Calculations on a sheet of WMo2ReS8 with GFN1-xTB (tight binding) yield a density of states N(E) averaged over approximately E_F ± 0.2 eV of 0.303 states/eV per atom. Calculations on BaCaZr₂O₆ [Pmm2] with RPBE (remark: doubtful: it includes the strain energy of another functional's geometry) yield a ΔE_f of -3.05 eV/atom. With PBEsol, we obtain for InAl₅As₂Sb₄ [P3m1] a theoretical band gap of 0.34 eV. In experiments on Ca3SnO (Pm-3m), the volume is 22.59 Å³/atom (diffraction). With r2SCAN+rVV10, we obtain for antiperovskite Ca₃SnO [Pm3̄m] an average volume per atom of 22.3 Å^3/atom. With PBE, we obtain for LiBaGaF₆ [P312] a lattice parameter a of 5.325 Å, a unit cell dimension c of 5.591 Å, a density of 3.966 g/cc and an average nearest-neighbor distance of 2.026 Å. Calculations on Au₅Bi [R32] (+0.8% uniaxial strain along [1-100]) with LDA yield a density of states N(E) averaged over approximately E_F ± 0.2 eV of 0.260 states/eV per atom. Calculations on InGa5Al2Se8 [P3m1] (+3% biaxial strain in the (0001) plane, other dimensions held) with LDA yield a theoretical band gap of 0.27 eV. With r²SCAN, we obtain for Pt₂CdZn [P4/mmm] a lowest zone-centre optic mode frequency (negative when imaginary) of 73.03 cm-1. With PET-MAD-S 1.6+D3(BJ) (machine-learned potential), we obtain for stannite CuZn₂InSe₄ (at 2 GPa) an average volume per atom of 22.5 Å^3/atom. Calculations on TlScTe₂ [P4/mmm] with r²SCAN (remark: doubtful: it includes the strain energy of another functional's geometry) yield a ΔE_f of -0.48 eV/atom. Calculations on HfTaSnS₆ [P3m1] with PBE+SOC yield a density of states N(E) averaged over approximately E_F ± 0.2 eV of 0.251 states/eV per atom. Calculations on SiH [P3̄m1] (-3% biaxial strain in the (0001) plane, other dimensions held) with PET-MAD-S 1.6+D3(BJ) (machine-learned potential) yield a strain energy of 13.10 meV atom⁻¹ and an avg. in-plane stress (+ = tension) of -4.444 GPa. With HSE06, we obtain for InGaS2 [P-6m2] (at 1.5 GPa) a theoretical band gap of 1.87 eV. Calculations on AgHgAsS₃ [Cc] (+1% biaxial strain in the (001) plane, other dimensions held) with PET-OMat-S (machine-learned potential) yield a strain energy of 1.128 meV atom⁻¹ and an avg. in-plane stress (+ = tension) of 0.750 GPa. Calculations on Li₈ZrO₆ [R3̄] with HSE06@PBE yield a theoretical band gap of 6.97 eV. In experiments on unstrained TlBr (Pm-3m), the smallest direct gap is 3.02 eV. Calculations on rock-salt TlBr [Fm-3m] (-1.2% uniaxial strain along [001]) with HSE06@PBE yield a theoretical direct gap E_g,dir of 2.457 eV. With LDA, we obtain for LiO [P42/mmc] (remark: doubtful) a mean magnitude of the group velocity on the Fermi surface of 3.216 10⁵ m/s. Calculations on an atomically thin sheet of NbSe₂ (niobium diselenide) (-2.4% uniaxial strain in its plane, at right angles to a shortest lattice vector) with revPBE yield an electron work function of 5.42 eV. Calculations on Ga₃As₂Sb [Cm] with PBE yield a theoretical band gap of 0.00 eV. With r²SCAN, we obtain for InGa₂Al₂As₅ [Cm] (+2% biaxial strain in the (001) plane, other dimensions held) a harmonic mean of the directional hole effective masses of 0.156 m₀, a strain energy of 9.300 meV atom⁻¹ and an avg. in-plane stress (+ = tension) of 3.054 GPa. When Ge (Fd-3m) is measured, the volume is 22.63 Å³/atom (298 K, diffraction). Calculations on diamond-cubic germanium with GFN1-xTB (tight binding) yield an average volume per atom of 24.4 Å^3/atom. Calculations on an atomically thin sheet of HfTe₂ (hafnium ditelluride) with revPBE yield an electron work function of 4.49 eV. With PET-OMAD-S (machine-learned potential), we obtain for Mg4ZrN4 [P-43m] (+1% biaxial strain in the (001) plane) an average volume per atom of 13.3 Å^3/atom. Calculations on CdZnTe₂ [R3m] (-2.25% biaxial strain in the (0001) plane, other dimensions held) with PBEsol yield a lowest zone-centre optic mode frequency (negative when imaginary) of 29.29 cm-1. Calculations on HfPdSe4 [P2/m] with rVV10 (remark: doubtful) yield a density of states N(E) averaged over approximately E_F ± 0.2 eV of 0.250 states/eV per atom. With HSEsol, we obtain for BiMnO2S [P4mm] (on the lattice of BiCoO2S) a maximum local spin moment of 3.283 Bohr magnetons. Calculations on GeZnO₂ [P4/nmm] with rev-vdW-DF2 yield a ΔE_f of -1.17 eV/atom. With PET-OMat-S (machine-learned potential), we obtain for Ce₄AuPdCu₂ [Pmmm] a Voigt–Reuss–Hill shear modulus of 23.16 GPa and an isotropic Young's modulus in the Voigt–Reuss–Hill (VRH) scheme of 62.03 GPa. With PBE, we obtain for CrFeNi₂ [Pmmm] (+0.8% biaxial strain in the (001) plane) an average volume per atom of 11.5 Å^3/atom. With PW91, we obtain for NbW₂O₈ [Cmmm] an average volume per atom of 11.9 Å^3/atom. When unstrained TiO2 (P42/mnm) is measured, the volume is 10.41 Å³/atom (diffraction). Calculations on TiO2 [P3121] (-1.5% uniaxial strain along [0001]) with MACE-MPA-0 (machine-learned potential) yield an average volume per atom of 19.6 Å^3/atom. With PBEsol, we obtain for InScO₃ [R32] a m_e* of 0.34 m₀.